tetragonal TiAgCuAl₉ intermetallic (P4mm, #99), neutral Al vacancy (next to 8 Al, 2 Cu and 2 Ti), 24-atom supercell | r2SCAN+SOC | density of states within about 0.4 eV of the Fermi level 0.446 states/eV per atom
Cu2InGaSe2Te2 (C2), (100) surface, 8.8 Å film | HSE06 | mean distance to the nearest neighbour 2.506 Å | distance between the film's outermost nuclei 8.953 Å | shortest distance between two atoms 2.364 Å
tetragonal MoSn₂ intermetallic (I4/mcm, #140), Ge at the Sn position, site fraction 1/16 | r2SCAN-L | density of states within about 0.4 eV of the Fermi level 0.471 states/eV per atom
monoclinic ordered BiSbSe₁.₅Te₁.₅ (C2/m, #12) | r2SCAN+D3(BJ) | theoretical widest gap near the Fermi level 0.387 eV | theoretical gap between filled and empty levels 0.387 eV
orthorhombic palladium platinum germanide Pd₄Pt₂Ge₃ (Amm2, #38) | r2SCAN+SOC | density of states within about 0.4 eV of the Fermi level 0.230 states/eV per atom
In2GaAlTe4 (I-42m), (100) surface, 12.4 Å film | PET-OMat-S (machine-learned potential) | surface energy 0.10 J/m²
Ge2SSe (Pmc21), sheet, 1 layer | PBE0@PBE | ionization potential 5.12 eV [measured: Ge2SSe (alloy, Pnma): ionisation energy = 5.6 eV (XPS)]
orthorhombic zirconium niobium iron phosphide ZrNbFe₂P₂ (Pmn2₁, #31) | HSE03 | theoretical band gap 0.00 eV
tetragonal hafnium vanadium germanide HfVGe (P4/nmm, #129), (001) slab, 7.2 Å thick layer | LDA | density of states within about 0.2 eV of the Fermi level 1.407 states/eV per atom
cubic RhPdNiAl intermetallic (F4̄3m, #216) | PBEsol | density of states within about 0.4 eV of the Fermi level 1.153 states/eV per atom | spin polarisation near the Fermi level -46.84 % | largest spin moment on one atom 0.620 μB
tetragonal Zr₄RhGa intermetallic (I422, #97), (100) slab, 16.6 Å thick layer | r2SCAN | work function 3.31 eV
tetragonal U₂Co₂In intermetallic (P4/mbm, #127), La at the U position, site fraction 1/12 | PBEsol | density of states within about 0.4 eV of the Fermi level 1.706 states/eV per atom
monoclinic KORbS₂Sn₂ (C2/m, #12) | r2SCAN | energy of formation -1.10 eV per atom
tetragonal BaAg₂Sn₂ intermetallic (I4/mmm, #139), (100) slab, 9.6 Å thick layer | HSE06 (remark: doubtful: it includes the strain energy of another functional's geometry) | surface energy 0.71 J/m²
Co3CdN (Pm-3m), O substituting for N, 1 in 7 | r2SCAN | spin polarisation near the Fermi level -63.60 %
tetragonal ordered Ge₀.₉Si₀.₁ (I4̄, #82) | LDA | theoretical widest gap near the Fermi level 0.419 eV | theoretical gap between filled and empty levels 0.419 eV
monoclinic Ag₈In₂Sn intermetallic (C2/m, #12), (110) slab, 8.1 Å thick layer | MGGAC | theoretical band gap 0.00 eV
half-Heusler CuMgSb (F4̄3m, #216), Ag at the Mg position, doped with 12.5% silver | r2SCAN | density of states within about 0.4 eV of the Fermi level 0.143 states/eV per atom
hexagonal O₈U₃, (101̄0) slab, 5.9 Å thick layer | LDA+U | largest spin moment on one atom 1.427 μB
Ag₄Al₃ intermetallic, film, in (100) orientation,, t_film ≈ 11 Å, surface ∥ parent {211}_cubic, outermost Ag → Cu | HSE06 | theoretical band gap 0.00 eV
Ca2PtSi (R3m), neutral Si vacancy, 28-atom cell, from the pure elements | r2SCAN | defect formation energy 1.97 eV
rhombohedral Sc₄PdCu₂Ga intermetallic (R3̄m, #166) | r2SCAN+rVV10 | volume 17.5 Å³ per atom
MnB (Cmcm), (100) surface, 4.4 Å film | SOGGA | net moment 1.14 μB per atom
tetragonal lanthanum zinc silicide LaZn₃Si (I4mm, #107), (100) slab, 6.2 Å thick layer | vdW-DF2 | density of states within about 0.2 eV of the Fermi level 0.505 states/eV per atom